Simulation summary

NiCu2Sn4 (space group C2/m), +2% uniaxial strain along [001] by PET-OMat-S (machine-learned potential) => volume per atom 19.5 Å³/atom
F3Pd (space group R-3c) by DFT-PBEsol => volume per atom 13.3 Å³/atom [experiment: volume 12.78 Å³/atom (diffraction)]